Relaxed structures from a DFT study of interstitial Cu in LaAlO3 (R-3c)

They can include metastable forms and reference structures, such as a clean host or a free molecule. Learned potentials proposed many of the starting structures, and made any amorphous part.

A periodic cell (Al16CuLa16O48, charge +1), relaxed in r2SCAN with forces of up to 0.14 eV/Å left:
81
Lattice="-5.3688 3.0997 8.7405 -5.3688 -3.0997 -8.7405 0 -6.1993 8.7405" pbc="T T T"
La -5.382 -3.104 -5.476
Al -5.385 -6.204 -4.311
O -6.68 -2.431 -3.43
O -4.034 -2.328 -3.29
O -5.264 -4.707 -3.196
Al -5.424 -3.125 -2.208
La -3.07 -1.337 -1.363
O -6.796 -3.85 -1.161
O -5.532 -1.477 -1.209
La -5.381 -6.22 -1.092
La -8.102 -1.556 -1.096
O -4.101 -3.765 -0.977
Al -2.709 -4.682 -0.01
O -6.648 -5.527 0.936
O -3.996 -0.856 0.924
O -9.355 -0.903 0.977
O -5.232 -7.79 1.126
La -5.363 -3.106 1.085
O -6.667 -0.8 1.143
O -3.977 -5.421 1.16
O -7.926 -3.183 1.2
O -2.605 -3.184 1.19
O -1.301 -0.682 1.219
Al -5.376 -6.21 2.154
Al -8.02 -1.536 2.198
Al -2.702 -1.546 2.185
O -6.791 -6.985 3.19
O -5.526 -4.62 3.216
O -4.095 -2.337 3.177
O -8.193 0.046 3.182
O -2.857 0.021 3.223
La -2.693 -4.654 3.266
O -9.408 -2.335 3.288
La -5.372 -0.017 3.279
O -4.105 -6.891 3.373
La -8 -4.701 3.355
O -1.383 -2.258 3.393
O -6.757 -2.22 3.415
Al -5.368 -3.084 4.357
Al -2.708 1.52 4.368
O -3.981 -3.945 5.305
O -6.683 0.693 5.32
La -5.451 -6.158 5.375
O -9.354 -3.97 5.358
La -2.695 -1.548 5.438
O -7.927 -6.241 5.511
O -2.6 -6.209 5.45
O -6.665 -3.866 5.539
O -1.298 -3.88 5.54
La -8.079 -1.551 5.46
O -5.206 -1.586 5.495
O -3.97 0.762 5.543
Al -2.707 -4.599 6.528
Al -5.367 -0.022 6.518
Al -8.083 -4.65 6.573
O -4.154 -5.388 7.529
O -6.783 -0.918 7.476
O -5.475 1.626 7.521
O -9.48 -5.443 7.572
O -8.235 -3.08 7.609
La -5.392 -3.079 7.646
O -2.843 -3.053 7.575
O -1.446 -5.35 7.753
O -6.81 -5.333 7.785
O -4.104 -0.7 7.809
Al -5.437 -6.175 8.746
Al -0.014 -6.194 8.738
Al -2.658 -1.58 8.719
Cu -6.72 0.721 8.691
O -6.641 -2.41 9.714
La -2.69 -4.679 9.827
La -8.083 -4.643 9.817
O -5.248 -4.704 9.889
O -3.93 -2.369 9.944
La -5.026 -0.203 10.113
Al -5.378 -3.159 10.939
O -6.791 -3.882 11.924
O -5.474 -1.555 12.02
O -4.101 -3.828 12.158
Al -8.067 -4.659 13.043
La -5.382 -3.111 14.196

A periodic cell (Al16CuLa16O48, charge +3), relaxed in r2SCAN with forces of up to 0.25 eV/Å left:
81
Lattice="-5.3688 3.0997 8.7405 -5.3688 -3.0997 -8.7405 0 -6.1993 8.7405" pbc="T T T"
La -5.353 -3.106 -5.47
O -5.282 -4.599 -3.321
O -4.076 -2.177 -3.27
O -6.78 -2.341 -3.175
Al -5.399 -3.117 -2.235
La -2.284 -1.289 -1.417
La -5.378 -6.219 -1.094
O -6.63 -4.011 -1.051
O -3.951 -3.778 -1.119
La -8.098 -1.555 -1.089
O -5.382 -1.628 -0.988
Cu -4.029 -2.328 -0.001
O -5.317 -7.691 1.015
O -2.673 -3.024 0.984
O -1.424 -0.645 1.046
O -4.136 -5.285 1.098
O -8.093 -3.07 1.055
O -4.105 -0.876 1.116
O -6.786 -0.678 1.096
O -6.85 -5.48 1.216
O -9.479 -0.787 1.177
La -5.766 -3.364 1.412
Al -5.371 -6.259 2.206
Al -8.105 -1.52 2.203
Al -2.656 -1.536 2.231
O -3.952 -6.938 3.204
O -1.275 -2.315 3.17
O -6.628 -7.148 3.289
La -2.691 -4.666 3.294
O -3.979 -2.477 3.267
O -9.352 -2.433 3.296
O -6.709 -2.294 3.289
O -2.773 -0.054 3.316
O -8.133 -0.042 3.34
La -5.397 0.002 3.303
La -8.162 -4.685 3.352
O -5.488 -4.722 3.381
Al -5.367 -3.103 4.432
Al -0.013 -3.087 4.371
Al -2.673 1.534 4.367
La -5.369 -6.191 5.445
O -8.003 -6.146 5.386
O -2.568 -6.129 5.357
O -1.43 -3.702 5.446
La -8.024 -1.553 5.436
O -5.291 -1.511 5.399
O -6.713 0.741 5.447
O -4.072 0.882 5.442
O -9.471 -3.91 5.53
O -4.103 -3.915 5.535
O -6.783 -3.742 5.5
La -2.706 -1.542 5.465
Al -2.684 -4.593 6.533
Al -5.318 -0.033 6.534
Al -8.042 -4.645 6.571
O -1.204 -5.372 7.521
O -3.918 -5.571 7.638
O -6.62 -5.428 7.563
La -5.362 -3.094 7.637
O -6.635 -0.874 7.643
O -3.944 -0.765 7.561
O -9.281 -5.535 7.676
O -2.736 -3.16 7.722
O -8.135 -3.125 7.708
O -5.326 1.518 7.684
Al -5.397 -6.145 8.735
Al -8.027 -1.606 8.742
Al -2.736 -1.584 8.718
Al -10.686 -6.168 8.76
La -8.056 -4.658 9.843
O -5.287 -4.627 9.769
La -2.678 -4.639 9.83
O -4.139 -2.215 9.806
La -5.319 0.004 9.825
O -6.802 -2.32 9.915
Al -5.381 -3.107 10.907
O -3.952 -3.839 11.949
O -6.64 -4.008 11.979
O -5.422 -1.606 12.091
Al -8.055 -4.648 13.047
La -5.262 -3.066 14.132

A periodic cell (Al16CuLa16O48, atomic moments summing to 0.7 μB), relaxed in r2SCAN with forces of up to 0.12 eV/Å left:
81
Lattice="-5.3688 3.0997 8.7405 -5.3688 -3.0997 -8.7405 0 -6.1993 8.7405" pbc="T T T"
La -5.387 -3.116 -5.486
Al -5.385 -6.204 -4.311
O -6.718 -2.445 -3.406
O -4.065 -2.324 -3.321
O -5.289 -4.712 -3.191
Al -5.431 -3.126 -2.215
La -3.043 -1.363 -1.363
O -5.501 -1.467 -1.231
La -5.372 -6.222 -1.097
O -6.757 -3.858 -1.128
La -8.101 -1.56 -1.093
O -4.075 -3.751 -1.016
Al -8.018 -4.687 -0.028
Al -2.709 -4.673 -0.003
O -6.669 -5.548 0.95
O -4.016 -0.876 0.943
O -9.368 -0.902 0.999
O -5.272 -7.814 1.149
O -4.011 -5.464 1.091
La -5.355 -3.112 1.083
O -6.687 -0.8 1.103
O -7.918 -3.177 1.187
O -2.691 -3.217 1.235
O -1.331 -0.693 1.176
Al -5.378 -6.212 2.149
Al -2.71 -1.556 2.192
Al -8.015 -1.525 2.197
O -6.759 -6.97 3.236
O -5.478 -4.594 3.181
O -4.075 -2.289 3.248
O -2.818 0.036 3.191
O -8.169 0.062 3.174
O -4.076 -6.876 3.341
La -8.034 -4.691 3.325
La -2.695 -4.655 3.265
O -9.374 -2.308 3.34
La -5.373 -0.008 3.284
O -1.363 -2.252 3.374
O -6.726 -2.197 3.384
Al -5.376 -3.078 4.359
Al -2.714 1.518 4.36
O -4.016 -3.952 5.33
La -5.471 -6.142 5.363
O -9.396 -3.979 5.404
La -2.712 -1.551 5.441
O -6.724 0.687 5.355
O -7.983 -6.265 5.541
O -2.639 -6.214 5.461
O -6.703 -3.886 5.481
O -1.335 -3.878 5.498
La -8.069 -1.557 5.465
O -5.266 -1.599 5.532
O -4.009 0.73 5.478
Al -2.71 -4.601 6.526
Al -5.373 -0.01 6.535
Al -8.082 -4.647 6.573
O -6.757 -0.873 7.543
O -5.406 1.655 7.485
O -9.44 -5.406 7.636
O -4.125 -5.381 7.565
O -8.181 -3.051 7.579
La -5.389 -3.083 7.642
O -2.809 -3.045 7.552
O -1.417 -5.345 7.728
O -6.775 -5.315 7.757
O -4.056 -0.692 7.768
Al -5.428 -6.178 8.741
Al -0.005 -6.195 8.731
Cu -6.693 0.743 8.759
O -6.673 -2.425 9.741
La -2.695 -4.667 9.826
La -8.079 -4.647 9.817
O -5.278 -4.723 9.905
O -3.955 -2.419 9.877
La -4.969 -0.234 10.14
Al -5.381 -3.17 10.939
O -6.763 -3.885 11.969
O -5.469 -1.574 12.04
O -4.085 -3.829 12.134
Al -8.074 -4.655 13.044
La -5.39 -3.1 14.198

A periodic cell (Al16CuLa16O48, charge +2, atomic moments summing to 0.9 μB), relaxed in r2SCAN with forces of up to 0.17 eV/Å left:
81
Lattice="-5.3688 3.0997 8.7405 -5.3688 -3.0997 -8.7405 0 -6.1993 8.7405" pbc="T T T"
La -5.364 -3.104 -5.464
O -5.302 -4.584 -3.342
O -4.082 -2.168 -3.275
O -6.788 -2.356 -3.184
Al -5.391 -3.11 -2.215
La -2.302 -1.308 -1.403
O -3.944 -3.823 -1.157
La -5.372 -6.194 -1.091
La -8.054 -1.554 -1.089
O -6.631 -4.021 -1.049
O -5.445 -1.605 -1.019
Cu -4.027 -2.326 -0.002
O -5.319 -7.68 1.003
O -8.073 -3.061 1.046
O -2.61 -3.047 1.017
O -1.425 -0.63 1.043
O -4.147 -5.27 1.1
O -6.802 -0.66 1.101
O -6.865 -5.486 1.225
O -9.489 -0.791 1.184
O -4.111 -0.83 1.155
La -5.756 -3.349 1.397
Al -5.376 -6.257 2.207
Al -8.108 -1.518 2.205
Al -2.663 -1.543 2.212
O -3.945 -6.935 3.193
O -1.266 -2.296 3.18
O -6.619 -7.155 3.294
La -8.149 -4.692 3.348
La -2.69 -4.645 3.271
O -9.343 -2.451 3.295
O -3.974 -2.484 3.271
O -6.702 -2.292 3.276
O -2.751 -0.068 3.339
La -5.382 -0.003 3.286
O -5.485 -4.725 3.387
O -8.133 -0.05 3.352
Al -5.369 -3.105 4.43
Al -0.016 -3.08 4.371
Al -2.67 1.528 4.365
O -7.996 -6.145 5.385
O -2.569 -6.127 5.351
O -1.434 -3.697 5.444
O -5.29 -1.503 5.385
O -4.077 0.896 5.445
La -5.361 -6.208 5.469
O -9.478 -3.905 5.543
O -4.11 -3.917 5.545
O -6.794 -3.73 5.494
La -8.042 -1.546 5.453
La -2.69 -1.55 5.46
O -6.72 0.741 5.462
Al -2.678 -4.595 6.531
Al -5.316 -0.035 6.532
Al -8.039 -4.642 6.576
O -1.189 -5.367 7.512
O -3.906 -5.581 7.64
O -6.613 -5.406 7.562
La -5.367 -3.098 7.64
O -6.62 -0.892 7.639
O -3.934 -0.762 7.553
O -9.274 -5.555 7.67
O -2.736 -3.172 7.735
O -8.12 -3.144 7.732
O -5.35 1.509 7.691
Al -5.391 -6.167 8.736
Al -8.033 -1.585 8.742
Al -2.738 -1.587 8.72
Al -10.685 -6.165 8.758
O -5.303 -4.608 9.745
La -8.056 -4.654 9.838
La -2.683 -4.654 9.83
O -4.15 -2.197 9.806
La -5.367 0.001 9.831
O -6.81 -2.345 9.916
Al -5.384 -3.11 10.902
O -3.945 -3.847 11.935
O -6.632 -4.022 11.982
O -5.426 -1.607 12.094
Al -8.054 -4.648 13.048
La -5.273 -3.065 14.124

A periodic cell (Al16CuLa16O48, charge +1), relaxed in r2SCAN with forces of up to 0.12 eV/Å left:
81
Lattice="-5.3688 3.0997 8.7405 -5.3688 -3.0997 -8.7405 0 -6.1993 8.7405" pbc="T T T"
La -5.376 -3.111 -5.455
Al -8.036 -1.573 -4.373
O -5.326 -4.58 -3.37
O -4.084 -2.168 -3.275
O -6.794 -2.365 -3.192
Al -5.379 -3.11 -2.202
La -2.339 -1.334 -1.369
O -3.941 -3.943 -1.241
La -5.356 -6.186 -1.091
O -6.629 -4.025 -1.051
La -8.045 -1.558 -1.096
O -5.503 -1.572 -1.062
Cu -4.029 -2.326 -0.003
O -5.317 -7.676 0.998
O -8.065 -3.053 1.036
O -1.426 -0.628 1.048
O -4.147 -5.27 1.099
O -2.552 -3.079 1.058
O -6.809 -0.651 1.099
O -6.857 -5.468 1.226
O -9.496 -0.789 1.192
O -4.114 -0.71 1.238
La -5.715 -3.321 1.366
Al -5.376 -6.249 2.205
Al -8.105 -1.521 2.204
Al -2.677 -1.543 2.198
O -3.94 -6.933 3.189
O -1.261 -2.289 3.188
O -6.619 -7.148 3.291
La -8.136 -4.68 3.336
La -2.69 -4.638 3.255
O -9.338 -2.46 3.292
O -3.97 -2.485 3.272
O -6.691 -2.294 3.26
La -5.371 -0.009 3.28
O -5.482 -4.72 3.383
O -8.137 -0.052 3.356
O -2.729 -0.073 3.366
Al -5.37 -3.105 4.425
Al -0.018 -3.08 4.37
O -7.995 -6.141 5.379
O -2.573 -6.132 5.355
O -1.436 -3.704 5.446
O -5.286 -1.501 5.381
O -4.085 0.908 5.445
La -5.364 -6.215 5.483
O -9.481 -3.903 5.549
O -4.114 -3.919 5.549
O -6.798 -3.726 5.488
La -8.053 -1.544 5.457
La -2.679 -1.543 5.453
O -6.731 0.742 5.477
Al -2.678 -4.603 6.534
Al -5.318 -0.032 6.534
Al -8.037 -4.644 6.577
O -1.197 -5.384 7.512
O -3.927 -0.763 7.546
O -3.907 -5.582 7.639
O -6.61 -5.39 7.56
La -5.375 -3.106 7.649
O -6.614 -0.901 7.639
O -9.277 -5.563 7.666
O -2.737 -3.176 7.74
O -5.357 1.501 7.701
O -8.103 -3.171 7.751
Al -5.381 -6.18 8.742
Al -8.042 -1.572 8.736
Al -2.733 -1.583 8.723
Al -10.69 -6.169 8.755
O -5.32 -4.58 9.727
La -2.699 -4.666 9.83
La -8.047 -4.645 9.831
O -4.146 -2.188 9.812
La -5.377 0.005 9.832
O -6.812 -2.361 9.917
Al -5.385 -3.108 10.901
O -3.942 -3.849 11.93
O -6.625 -4.025 11.99
O -5.428 -1.612 12.1
Al -8.053 -4.647 13.054
La -5.288 -3.072 14.141

A periodic cell (Al40CuLa40O120, charge +1), relaxed in r2SCAN:
201
Lattice="-2.6844 -4.6495 13.1107 8.0532 7.7492 8.7405 -13.4219 1.5498 4.3702" pbc="T T T"
O -1.315 2.203 3.231
La -5.381 0.009 3.289
O -2.882 0.007 3.28
La 0 0.005 3.282
O 1.368 2.454 3.333
Al -2.69 1.545 4.373
Al -8.054 1.552 4.372
O -6.736 0.644 5.398
O -1.375 0.635 5.407
La -2.686 -1.547 5.472
O -9.418 0.867 5.496
O -4.06 0.895 5.51
O 1.312 0.87 5.497
O -7.881 3.081 5.49
La -5.37 3.1 5.461
O -2.502 3.084 5.474
La -0.008 3.081 5.457
O 2.844 3.079 5.481
Al 2.635 4.622 6.528
Al -10.688 0.031 6.583
Al -5.367 0.01 6.556
Al -0.002 -0.001 6.563
Al -2.688 4.642 6.554
O -6.678 -0.871 7.598
O -1.31 -0.878 7.621
O -10.9 1.573 7.629
O -5.553 1.569 7.636
La -2.686 1.553 7.648
O -0.173 1.571 7.619
O -9.367 3.782 7.613
O -3.995 3.757 7.598
O 1.362 3.787 7.614
O -9.342 -0.624 7.715
O -3.994 -0.632 7.704
La -8.046 1.571 7.653
O -6.681 4.017 7.703
O -1.319 4.008 7.712
O 4.047 4.032 7.686
Al -8.037 -1.518 8.736
Al -2.686 -1.543 8.741
Al -10.739 3.101 8.74
Al -5.365 3.108 8.736
Al -0.001 3.1 8.739
O 3.999 6.862 9.738
O -1.381 -2.465 9.777
La -5.36 0.022 9.83
La 0.002 0.001 9.835
O -9.424 2.197 9.777
O -4.054 2.195 9.777
O 1.315 2.189 9.767
La -8.058 4.648 9.828
O -5.169 4.646 9.826
La -2.673 4.645 9.822
La 2.697 4.653 9.831
O -1.373 6.836 9.773
O -4.056 -2.209 9.864
O -13.246 -0.02 9.882
La -10.729 0.01 9.852
O -7.874 -0.002 9.86
O -2.51 -0.014 9.857
O -1.366 2.424 9.867
O -6.74 2.451 9.88
O 0.173 4.631 9.86
O 1.306 7.069 9.863
O 6.685 7.169 9.941
Al -5.376 -3.027 10.902
Al -2.676 1.55 10.924
Al -8.054 1.557 10.931
Al -5.358 6.182 10.895
Al -0.001 6.201 10.926
Al 5.36 6.218 10.949
O -6.688 5.222 11.901
O -5.479 7.818 11.925
La -13.432 -1.547 12.043
O -10.919 -1.525 11.998
La -8.065 -1.535 12.025
O -5.547 -1.507 11.981
La -2.684 -1.542 12.018
O -0.176 -1.526 11.989
O -9.368 0.666 11.983
O -3.989 0.677 11.989
O 1.378 0.68 11.982
La -10.749 3.092 12.019
O -8.252 3.1 12.011
La -5.361 3.095 12.013
O -2.841 3.113 11.987
La 0.014 3.096 12
O 2.521 3.125 11.98
O -1.31 5.334 11.988
O 4.051 5.338 11.979
La -2.701 7.748 12.021
O -0.176 7.771 11.99
O -4.036 -3.741 12.068
O -12.05 0.919 12.086
O -6.679 0.924 12.082
O -1.306 0.91 12.074
O -4.002 5.54 12.112
O 1.372 5.568 12.078
Al -2.678 -4.619 13.119
Al -10.743 0.001 13.117
Al -5.37 0.001 13.11
Al 0.003 0.001 13.104
Al -8.066 4.616 13.102
Al -2.633 4.614 13.092
Al 2.691 4.657 13.102
Cu -6.713 6.956 13.098
O -9.434 -0.908 14.148
O -4.061 -0.921 14.139
O -1.334 3.733 14.125
O 4.01 3.746 14.128
La -10.755 -3.092 14.22
O -7.899 -3.111 14.235
La -5.377 -3.092 14.208
O -2.492 -3.101 14.211
O -12.118 -0.678 14.239
O -6.751 -0.675 14.233
O -1.373 -0.666 14.237
O -10.565 1.528 14.232
La -8.057 1.543 14.203
O -5.193 1.51 14.239
La -2.677 1.537 14.195
O 0.179 1.526 14.223
La 2.695 1.55 14.177
O -6.706 3.743 14.152
O -9.427 3.966 14.228
O 1.329 3.983 14.231
La 0.019 6.205 14.199
O 2.861 6.191 14.224
O -4.049 8.369 14.167
O -3.982 3.889 14.276
O -7.948 6.131 14.296
O -2.518 6.151 14.272
La -5.006 6.007 14.489
Al -2.686 -1.555 15.29
Al -13.43 -1.547 15.304
Al -8.063 -1.547 15.297
Al -5.364 3.032 15.318
Al -10.733 3.099 15.287
Al 0.018 3.094 15.266
O -14.737 -2.414 16.364
O -9.374 -2.422 16.354
O -6.685 -2.193 16.444
La -10.742 0.002 16.387
O -8.23 0.016 16.364
La -5.379 -0.019 16.392
O -2.865 0.005 16.36
La -0.012 -0.008 16.37
O -6.685 2.212 16.355
O -1.32 2.241 16.357
O -9.36 2.467 16.444
O 1.368 2.469 16.418
La -8.053 4.647 16.394
O -5.493 4.633 16.41
O -0.167 4.668 16.362
La 2.683 4.666 16.371
O 5.189 4.67 16.364
O -3.939 6.867 16.43
O -12.056 -2.187 16.453
O -4.003 2.429 16.472
La -2.623 4.591 16.463
O -6.656 7.093 16.455
Al 2.679 1.551 17.41
Al -8.054 1.546 17.48
Al -2.702 1.52 17.484
Al -5.365 6.201 17.553
O -12.112 0.633 18.504
O -6.745 0.635 18.517
O -1.396 0.628 18.505
O 1.255 0.885 18.533
La -0.062 3.159 18.497
O -4.054 5.282 18.543
O 1.316 5.323 18.489
La -13.414 -1.54 18.573
O -9.429 0.88 18.601
O -4.061 0.872 18.622
O -7.875 3.082 18.597
La -5.368 3.085 18.592
O -2.519 3.084 18.598
O 2.806 3.119 18.552
O -6.736 5.522 18.625
O -1.367 5.511 18.604
Al -10.739 0.003 19.658
Al -8.054 4.651 19.666
Al -2.704 4.657 19.695
La 2.32 1.753 20.478
La -8.055 1.55 20.747
O -10.917 1.572 20.71
O -5.548 1.561 20.737
O -0.168 1.603 20.689
O -9.373 3.781 20.706
O -4.015 3.768 20.73
O 1.294 3.865 20.686
La -2.707 1.548 20.762
O -6.697 4.007 20.833
O -1.352 4.019 20.836
Al -5.377 3.095 21.858
Al -0.055 3.138 21.869
O -9.45 2.208 22.875
La -8.057 4.655 22.937
O -6.737 2.415 22.981
O -5.208 4.627 22.981

A periodic cell (Al40CuLa40O120, charge +3), relaxed in r2SCAN:
201
Lattice="-2.6844 -4.6495 13.1107 8.0532 7.7492 8.7405 -13.4219 1.5498 4.3702" pbc="T T T"
La -5.414 0.001 3.332
O -2.842 -0.014 3.271
La 0.025 0.01 3.287
O -1.256 2.179 3.272
O 1.434 2.433 3.272
Al -8.052 1.549 4.38
Al -2.692 1.553 4.361
O -4.117 0.911 5.447
O -2.55 3.115 5.431
La -2.688 -1.546 5.486
O -6.791 0.653 5.476
O -1.433 0.666 5.471
O -9.473 0.908 5.468
O 1.256 0.919 5.471
O -7.913 3.108 5.452
La -5.364 3.105 5.464
La -0.025 3.089 5.457
O 2.842 3.113 5.472
Al -0.012 -0.007 6.546
Al -2.686 4.643 6.547
Al 2.658 4.621 6.508
Al -10.736 0.006 6.565
Al -5.377 0.004 6.558
O -6.64 -0.91 7.647
O -1.269 -0.921 7.631
O -9.325 -0.673 7.635
O -3.946 -0.66 7.615
La -8.055 1.543 7.65
La -2.702 1.544 7.638
O -3.949 3.74 7.645
O -6.63 3.996 7.637
O -1.27 3.963 7.613
O 4.098 3.987 7.641
O -10.872 1.534 7.682
O -5.508 1.54 7.661
O -0.135 1.512 7.673
O -9.305 3.736 7.666
O 1.414 3.734 7.687
O 2.663 6.125 7.752
Al -8.057 -1.544 8.745
Al -2.687 -1.532 8.735
Al -5.369 3.099 8.733
Al -0.065 3.056 8.72
Cu 4.027 5.424 8.742
Al -10.73 3.096 8.752
O 5.391 4.723 9.732
O -1.406 -2.416 9.846
O -4.102 -2.152 9.829
O -13.311 0.024 9.778
La -10.736 -0.005 9.827
O -7.925 0.015 9.819
La -5.379 0.024 9.824
O -2.549 0.013 9.81
La -0.018 -0.026 9.841
O -1.451 2.436 9.823
O -6.801 2.467 9.829
La -8.009 4.647 9.781
La -2.684 4.637 9.833
O 0.004 4.641 9.844
O -5.239 4.656 9.81
O 3.955 6.861 9.842
O 1.268 7.071 9.84
O 6.639 7.114 9.797
O -9.486 2.212 9.866
O -4.121 2.218 9.857
O 1.222 2.212 9.898
O -1.421 6.882 9.861
La 2.285 4.378 10.168
Al -5.364 -3.024 10.902
Al -2.703 1.539 10.917
Al -8.063 1.555 10.923
Al -5.311 6.171 10.898
Al -0.058 6.227 10.956
Al 5.395 6.227 10.975
O -3.907 -3.762 11.956
O -5.492 -1.553 12.046
O -0.136 -1.564 12.043
La -13.389 -1.535 11.993
La -8.054 -1.525 12.006
La -2.668 -1.524 12.013
O -9.319 0.643 12.027
O -3.958 0.65 12.019
O 1.418 0.601 12.024
O -12.006 0.851 11.983
O -6.646 0.896 11.999
O -1.278 0.866 12.007
La -10.771 3.052 12.023
O -8.207 3.111 12.027
La -5.356 3.096 12.007
O -2.805 3.079 12.045
O -6.637 5.327 12.014
O 4.073 5.27 12.005
O -3.947 5.517 11.992
O -0.13 7.742 12.043
O -5.373 7.757 12.009
La -2.684 7.76 12.022
O -10.843 -1.591 12.056
La -0.135 3.043 12.12
O 2.5 3.041 12.102
O -1.29 5.307 12.051
O 1.362 5.507 12.05
Al -10.732 -0.017 13.116
Al -5.375 0.016 13.108
Al 0.003 -0.019 13.118
Al -8.033 4.588 13.108
Al -2.701 4.655 13.12
Al 2.676 4.647 13.183
La -10.752 -3.094 14.216
O -7.9 -3.112 14.196
La -5.335 -3.054 14.201
O -2.549 -3.063 14.18
O -9.46 -0.897 14.225
O -4.101 -0.852 14.24
O -12.149 -0.65 14.205
O -6.788 -0.644 14.196
O -1.415 -0.63 14.222
La -8.053 1.524 14.217
La -2.717 1.534 14.23
La 2.68 1.532 14.203
O -10.614 1.552 14.177
O -5.264 1.59 14.168
O 0.131 1.565 14.183
O -1.436 3.758 14.237
O 3.946 3.763 14.225
O -9.503 4.01 14.222
O -4.121 4.018 14.2
O 1.25 4.023 14.242
La -5.316 6.212 14.192
O -2.588 6.217 14.193
La -0.027 6.199 14.227
O 2.819 6.215 14.191
O -4.098 8.435 14.24
O -6.809 3.834 14.251
Al -8.043 -1.556 15.301
Al -13.404 -1.539 15.307
Al -2.672 -1.544 15.308
Al -10.743 3.023 15.322
Al -5.375 3.108 15.299
Al -0.003 3.099 15.316
O -6.646 7.035 16.305
O -9.306 -2.468 16.395
O -14.655 -2.436 16.401
O -11.985 -2.219 16.367
O -6.62 -2.213 16.357
La -10.727 -0.024 16.401
O -8.181 -0.016 16.405
La -5.37 0.005 16.395
O -2.796 -0.025 16.446
La 0.007 -0.004 16.367
O -6.64 2.187 16.373
O -1.253 2.171 16.4
O -9.321 2.421 16.376
O -3.946 2.417 16.356
O 1.422 2.435 16.368
La -8.06 4.626 16.426
O -5.495 4.623 16.425
La -2.695 4.65 16.397
O -0.15 4.625 16.434
O 5.237 4.634 16.411
La 2.688 4.664 16.39
O -3.959 6.839 16.385
Al 2.693 1.551 17.411
Al -16.042 -3.057 17.504
Al -8.049 1.542 17.479
Al -2.68 1.554 17.492
Al -5.373 6.194 17.472
O -7.904 3.123 18.529
O -2.558 3.126 18.538
La 0.008 3.122 18.538
O 2.868 3.157 18.492
La -13.402 -1.545 18.586
O -12.16 0.659 18.608
O -6.78 0.672 18.588
O -9.466 0.908 18.577
O -4.094 0.91 18.579
O 1.295 0.928 18.589
La -5.359 3.1 18.566
O -4.107 5.332 18.608
O 1.267 5.327 18.589
O -6.8 5.577 18.563
O -1.414 5.561 18.59
O -1.406 0.713 18.658
Al -8.05 4.649 19.648
Al -10.729 -0.005 19.666
Al -2.678 4.64 19.665
La 3.085 1.821 20.426
La -8.025 1.549 20.737
O -9.303 3.725 20.722
O 1.45 3.738 20.742
O -1.244 3.914 20.713
O -6.618 3.991 20.727
O -10.871 1.533 20.773
O -5.464 1.532 20.77
La -2.736 1.537 20.772
O -3.932 3.73 20.764
Al -5.353 3.093 21.844
Al -0.02 3.161 21.856
La -7.92 4.706 22.844
O -9.415 2.241 22.914
O -6.763 2.441 22.914
O -5.249 4.67 22.918
